Calculated properties

trigonal indium gallium aluminum arsenide (InGaAlAs3) (P3m1, no. 156) | PET-OMAD-S (machine-learned potential) | C44: 26.02 GPa
cubic scandium gallium oxide (ScGaO3) (Pm-3m, no. 221) | r2SCAN | C44: 82.09 GPa | Poisson's ratio (Voigt–Reuss–Hill average): 0.292 | longitudinal acoustic velocity (polycrystalline average): 8.186 km s⁻¹ | S-wave velocity of the polycrystalline material: 4.437 km s⁻¹ | Debye temperature Θ_D from the average sound velocity: 672.5 K
rhombohedral intermetallic AgCuGa (R3m, no. 160) | PET-OMAD-S (machine-learned potential) | C44: 38.17 GPa | Poisson's ratio (Voigt–Reuss–Hill average): 0.354 | longitudinal acoustic velocity (polycrystalline average): 4.136 km s⁻¹ | S-wave velocity of the polycrystalline material: 1.965 km s⁻¹ | Debye temperature Θ_D from the average sound velocity: 269.2 K
ZnPbSTe (R3m) | PET-OMAD-S (machine-learned potential) | C44: 17.66 GPa | Poisson's ratio (Voigt–Reuss–Hill average): 0.386 | longitudinal acoustic velocity (polycrystalline average): 3.146 km s⁻¹ | S-wave velocity of the polycrystalline material: 1.355 km s⁻¹ | Debye temperature Θ_D from the average sound velocity: 158.3 K
W (Im-3m) | PBEsol | C44: 153.1 GPa | Poisson's ratio (Voigt–Reuss–Hill average): 0.290 | longitudinal acoustic velocity (polycrystalline average): 5.249 km s⁻¹ | S-wave velocity of the polycrystalline material: 2.852 km s⁻¹ | Debye temperature Θ_D from the average sound velocity: 378.4 K; vs observed: C44 161 GPa (bcc, single crystal, 298 K), Poisson's ratio 0.28 (bcc), longitudinal speed of sound 5.216 km/s (297 K, isotropic average from single-crystal elastic constants), transverse speed of sound 2.86 km/s (298 K), Debye temperature 400 K (calorimetric, low-temperature limit)
cubic intermetallic PtIn2 (Fm-3m, no. 225) | PBEsol | C44: 32.64 GPa | Poisson's ratio (Voigt–Reuss–Hill average): 0.372 | longitudinal acoustic velocity (polycrystalline average): 3.707 km s⁻¹ | S-wave velocity of the polycrystalline material: 1.672 km s⁻¹ | Debye temperature Θ_D from the average sound velocity: 202.1 K
ZrCrN2 (P-6) | SevenNet-l3i5 (machine-learned potential) | C44: 16.90 GPa | Poisson's ratio (Voigt–Reuss–Hill average): 0.417 | longitudinal acoustic velocity (polycrystalline average): 6.621 km s⁻¹ | S-wave velocity of the polycrystalline material: 2.498 km s⁻¹ | Debye temperature Θ_D from the average sound velocity: 379.9 K
trigonal Hg2Cd2S3Se (P3m1, no. 156) | Stillinger-Weber (force field) | C44: 26.91 GPa | Poisson's ratio (Voigt–Reuss–Hill average): 0.290 | longitudinal acoustic velocity (polycrystalline average): 3.957 km s⁻¹ | S-wave velocity of the polycrystalline material: 2.150 km s⁻¹ | Debye temperature Θ_D from the average sound velocity: 242.1 K
rhombohedral Zr5CN4 (R-3m, no. 166) | PET-MAD-S 1.6 (machine-learned potential) | C44: 168.7 GPa | Poisson's ratio (Voigt–Reuss–Hill average): 0.228 | longitudinal acoustic velocity (polycrystalline average): 7.566 km s⁻¹ | S-wave velocity of the polycrystalline material: 4.493 km s⁻¹ | Debye temperature Θ_D from the average sound velocity: 640.8 K
cubic cesium lead chloride (Pm-3m, no. 221), P = 2 GPa | PBE | C44: 4.91 GPa | Poisson's ratio (Voigt–Reuss–Hill average): 0.342 | longitudinal acoustic velocity (polycrystalline average): 3.260 km s⁻¹ | S-wave velocity of the polycrystalline material: 1.599 km s⁻¹ | Debye temperature Θ_D from the average sound velocity: 163.8 K; vs observed: CsPbCl3 (Pm-3m) at ambient pressure: C44 5.04 GPa (by ultrasound); CsPbCl3 (cubic perovskite, Pm-3m) at ambient pressure: Poisson's ratio 0.373 (323 K, Hill average of single-crystal constants, pulse ultrasonic elastic constants), longitudinal speed of sound 2.594 km/s (single crystal, 323 K, isotropic Hill average from single-crystal elastic constants, ultrasonic pulse), transverse speed of sound 1.166 km/s (single crystal, 323 K, isotropic Hill average from single-crystal elastic constants, ultrasonic pulse), Debye temperature 119 K (323 K, from elastic constants, from Hill average velocities, pulse ultrasonic elastic constants)
trigonal Mg3SeTe2 (P3m1, no. 156) | PET-MAD-S 1.6 (machine-learned potential) | C44: 12.53 GPa | Poisson's ratio (Voigt–Reuss–Hill average): 0.332 | longitudinal acoustic velocity (polycrystalline average): 4.014 km s⁻¹ | S-wave velocity of the polycrystalline material: 2.015 km s⁻¹ | Debye temperature Θ_D from the average sound velocity: 213.9 K
tetragonal cadmium aluminum gallium telluride (CdAlGaTe4) (I-4, no. 82) | SevenNet-l3i5 (machine-learned potential) | C44: 20.99 GPa | Poisson's ratio (Voigt–Reuss–Hill average): 0.258 | longitudinal acoustic velocity (polycrystalline average): 2.917 km s⁻¹ | S-wave velocity of the polycrystalline material: 1.667 km s⁻¹ | Debye temperature Θ_D from the average sound velocity: 170.4 K
Hg7S6Se (R3m) | SevenNet-l3i5 (machine-learned potential) | C44: 11.62 GPa | Poisson's ratio (Voigt–Reuss–Hill average): 0.373 | longitudinal acoustic velocity (polycrystalline average): 3.024 km s⁻¹ | S-wave velocity of the polycrystalline material: 1.361 km s⁻¹ | Debye temperature Θ_D from the average sound velocity: 151.2 K
purple plague (AuAl2) (Fm-3m, no. 225) | r2SCAN | C44: 57.78 GPa | Poisson's ratio (Voigt–Reuss–Hill average): 0.331 | longitudinal acoustic velocity (polycrystalline average): 4.838 km s⁻¹ | S-wave velocity of the polycrystalline material: 2.432 km s⁻¹ | Debye temperature Θ_D from the average sound velocity: 309.6 K; vs observed: Debye temperature 192 K (from 197Au recoil-free fraction, Mössbauer recoil-free fraction)
tetragonal Ba2Pd4PGe3 (P4mm, no. 99) | PET-OMat-S (machine-learned potential) | C44: 43.78 GPa
hexagonal intermetallic Zr10Al3Sn3 (P-62m, no. 189) | SevenNet-0 (machine-learned potential) | C44: 29.51 GPa | Poisson's ratio (Voigt–Reuss–Hill average): 0.354 | longitudinal acoustic velocity (polycrystalline average): 4.670 km s⁻¹ | S-wave velocity of the polycrystalline material: 2.220 km s⁻¹ | Debye temperature Θ_D from the average sound velocity: 264.6 K